Calculated properties

Q: What does PBEsol give for Co$_2$PtPd (P4/mmm) (-0.5% strain applied along the [001] axis) (remark: doubtful)?
A: The magnetocrystalline anisotropy per atom (positive favours an easy axis over an easy plane) is 0.313 meV/atom and the magneto-crystalline anisotropy energy (MAE) per volume (positive values favour an easy axis) is 3.923 MJ/m³.

Q: What does LAK give for sodium hydrogen selenide (P2$_1$/m)?
A: The electron effective mass m* is 0.33 mₑ.

Task: estimate the SevenNet-0 (machine-learned potential) result for CoPd$_2$ (Immm) (remark: without LO-TO splitting).
Answer: top zone-centre optical mode 187 cm⁻¹

Task: estimate the r2SCAN result for NiTa2O6 (Cmmm) (remark: not the ground state).
Answer: largest single-site spin moment (m$_{max}$) 1.671 μ_B
In experiments on NiTa2O6 (tri-rutile, P42/mnm), the ordered moment is 1.93 μB (for Ni, 2 K, neutron powder diffraction).